r²SCAN run on Pb7SSe5Te (space group R3m), +1.5% uniaxial strain parallel to [0001] finished: mean transverse strain = -0.505 %
PBEsol run on Li8SF6 (space group R-3) finished: volume = 10.5 Å³ per atom
optPBE-vdW run on NiAuPd3Al (space group P-6m2) finished: energy of formation = -0.26 eV per atom
r²SCAN run on Sc2InGaO6 (space group R3) (remark: doubtful) finished: hole mass (harmonic mean over directions) = 2.228 m_e
r2SCAN-L run on KRbLiHgF6 (space group P4_2/mmc) finished: density of states within about 0.4 eV of the Fermi level = 0.457 states/eV per atom
DD-r2SCANH run on molybdenum hexafluoride (space group Im-3m), at 6 GPa finished: calculated band gap = 9.04 eV
r²SCAN run on BaSrPb2S4 (space group P2/m), on the lattice of BaSrPb2Se4 finished: elastic Debye temperature = 225.6 K
r²SCAN run on RhC6N6H3 (space group P-31m), -1.2% (0001) biaxial strain (remark: doubtful) finished: mean electron mass = 1.92 electron masses
r2SCAN+SOC run on HfSnS3Te (space group P3m1) finished: calculated band gap = 0.00 eV
HSE06+D3 run on hexaiodobenzene (space group P2_1/c), -0.75% (001) biaxial strain finished: volume = 26.7 Å³ per atom [observed: unstrained C6I6 (P21/c): volume 25.07 Å³/atom (100 K, diffraction)]
SevenNet-0 (machine-learned potential) run on Cu2Al9 (space group P2_1/c) finished: volume = 16.0 Å³ per atom
r2SCAN+D3(BJ) run on LaF2I (space group R-3m), -1.5% biaxial strain in the (0001) plane finished: lattice constant a = 4.145 Å, lattice constant c = 34.80 Å, density = 5.846 g/cm³, mean distance to the nearest neighbour = 2.640 Å, shortest distance from La to its first shell of neighbours = 2.400 Å, longest distance from La to its first shell of neighbours = 2.637 Å
HSE06 run on Pd5Cu3 (space group P4/mmm) finished: density of states within about 0.2 eV of the Fermi level = 0.413 states/eV per atom
PBEsol run on Ca2PdH4 (space group I4/mmm) finished: volume = 11.9 Å³ per atom
r2SCAN+D3(BJ)-ATM run on TiWS2Se2 (space group P-3m1) finished: density of states within about 0.4 eV of the Fermi level = 0.249 states/eV per atom
r²SCAN run on Ba2FeCu3Ga10 (space group Cm) finished: density of states within about 0.4 eV of the Fermi level = 0.362 states/eV per atom
r²SCAN run on MoCo4Ga3 (space group P4/mmm) finished: lowest optical phonon at the zone centre (negative if imaginary) = 98.45 cm⁻¹
vdW-DF-cx run on AuAgZn2 (space group Fm-3m) finished: volume = 15.4 Å³ per atom [observed: volume 15.60 Å³/atom (diffraction)]
PBEsol run on Hg3STe2 (space group P3m1) (remark: without LO-TO splitting) finished: top optical phonon = 249 cm⁻¹
r²SCAN run on Sr2Pd4As3Sb (space group P-4m2) finished: density of states within about 0.2 eV of the Fermi level = 0.479 states/eV per atom
HSE06 run on Y6Ga2N (space group Fm-3m) finished: energy of formation = -0.68 eV per atom
PBEsol run on Ag5PO4F2 (space group Amm2), -1.5% uniaxial strain along [100] finished: volume = 13.6 Å³ per atom
MACE-MPA-0 (machine-learned potential) run on NbO2 (space group I41/amd), +3% biaxial strain in the (001) plane, other dimensions held finished: energy relative to the unstrained cell = 33.24 meV/atom, mean in-plane stress, positive in tension = 12.19 GPa
r²SCAN run on Sn5Hg2Se3Te4 (space group Imm2) (remark: doubtful: it includes the strain energy of another functional's geometry) finished: energy of formation = -0.24 eV per atom
PBEsol run on L12 Pt3Ag, +2.25% uniaxial strain parallel to [111] finished: volume = 15.4 Å³ per atom [observed: unstrained Pt3Ag (Pm-3m): volume 14.83 Å³/atom (diffraction)]
optB88-vdW run on La2PdAs2 (space group P6_3/mmc), +1% (0001) biaxial strain finished: calculated band gap = 0.00 eV
SevenNet-0+D3(BJ) (machine-learned potential) run on Ba2MgSe2F2 (space group P-4m2) finished: lowest optical phonon at the zone centre (negative if imaginary) = 68.63 cm⁻¹
PET-MAD-S 1.6 (machine-learned potential) run on Na2ZnSiTe4 (space group I-4), at 2 GPa finished: volume = 29.7 Å³ per atom
LDA run on Co2PtPd (space group P4/mmm) finished: lowest optical phonon at the zone centre (negative if imaginary) = 67.60 cm⁻¹
SevenNet-0 (machine-learned potential) run on Be2Zn3S5 (space group R3m), at 5 GPa finished: volume = 16.9 Å³ per atom
GFN1-xTB (tight binding) run on In2Ga3P5 (space group Imm2), +1.6% biaxial strain in the (100) plane finished: energy relative to the unstrained cell = 5.206 meV/atom, mean in-plane stress, positive in tension = 2.195 GPa
SevenNet-l3i5 (machine-learned potential) run on Sr2SnS3 (space group C2/c) finished: shear modulus (Hill average) = 24.83 GPa, Young's modulus (Hill average) = 63.79 GPa, highest zone-centre vibration of the computed cell = 230.7 cm⁻¹, energy relative to the Immm order = -0.312 meV/atom, Poisson's ratio (Hill average) = 0.285, longitudinal speed of sound in a polycrystal = 4.566 km/s